Formula, Symmetry, Theory, Lattice parameter a [Å], Cell length b [Å], c lattice constant [Å], measured
alpha-BeCl2, "Ibam, orthorhombic", MS2, 5.636, 10.326, 5.233, "a = 5.285, b = 9.807, c = 5.227 Å (diffraction, on the paper's own axes)"